Calculated properties

LaMnSbO6 (P312), +1% biaxial strain parallel to (0001) / PET-OMat-S (machine-learned potential) / volume 14 Å³/atom
PbLaFeSnO6 (Pc) / HSE06 (remark: not the ground state) / volume 13 Å³/atom
Ag8Co (I4/mmm) / SevenNet-l3i5 (machine-learned potential) (remark: not the ground state) / volume 17 Å³/atom
Li2MgGe (F-43m) / PBEsol / volume 16 Å³/atom
PdTaF6 (Fm-3m), at 2 GPa / PBEsol / volume 19 Å³/atom
Ni4Al5 (P-1) / MACE-MPA-0 (machine-learned potential) / volume 13 Å³/atom
TaNb4Ru5 (P2/m) / r²SCAN / volume 16 Å³/atom
Cd6S2Se3Te (Cm), -0.8% biaxial strain parallel to (001) / r²SCAN / volume 28 Å³/atom
C6Cl2N2S4 (P21/c) / r²SCAN+D3(BJ) / volume 17 Å³/atom; vs measured: volume = 16.90 Å³/atom (293 K, diffraction)
MgZrPdAg (F-43m) / PBEsol / volume 18 Å³/atom
In2Al4P5Sb (P3m1), +0.5% biaxial strain in the (10-10) plane / HSE06 / volume 24 Å³/atom
MnP-type MoAs (Pnma), -0.75% uniaxial strain along [010] / PBEsol / volume 16 Å³/atom
La2InO2 (I4/mmm) / r²SCAN / volume 24 Å³/atom
Hf5C4N (Immm) / HISS / volume 12 Å³/atom
Na2ScBiSe2S2 (P2/m), +1% biaxial strain in the (001) plane / r²SCAN / volume 24 Å³/atom
ScNi4Zn (F-43m), -0.75% biaxial strain parallel to (001) / HISS / volume 12 Å³/atom